KHg(SCN)3 (P21/m): calculated and measured properties

Volume
- lab: 20.79 Å³/atom (293 K, diffraction)
- calculated, r2SCAN: 20.98 Å³/atom